First-principles data

compound & space group & experiment & functional & remark & result \\
\hline
strontium dichromate & P4$_{2}$/nmc & - & r²SCAN+U & - & formation enthalpy -2.10 eV per atom \\
Ga$_{2}$Co$_{3}$Ge & Cmmm & - & r²SCAN+Gutzwiller & - & ratio of the Gutzwiller effective mass to the band mass 1.20; Gutzwiller rms local moment √⟨m_z²⟩ at the most magnetic site 1.312 Bohr magnetons \\
NiV2O6 & P-1 & volume 10.88 Å³/atom (diffraction) & r²SCAN+U & - & mean atomic volume 10.9 Å^3/atom \\
Sr$_{3}$AsN(110) slab & Pm$\bar{3}$m & - & r2SCAN & may be polar & surface energy γ 1.31 J m⁻² \\
ZnGeN2 & I-42d & - & DD-r²SCANH with spin-orbit coupling & - & DD-r2SCANH minimum direct gap minus fundamental gap 0.00 eV \\
Ti$_{4}$MgN$_{5}$ & C2/m & - & r2SCAN & - & mean atomic volume 9.5 Å^3/atom \\
K$_{2}$NaO$_{4}$ & Ibam & - & r2SCAN & - & formation enthalpy -1.10 eV per atom \\
CrAgO$_{4}$ & P$\bar{1}$ & - & HSE06 & the magnetic order is undecided & largest site-resolved magnetic moment 0.50 Bohr magnetons; μ_0M_s 0.00 T \\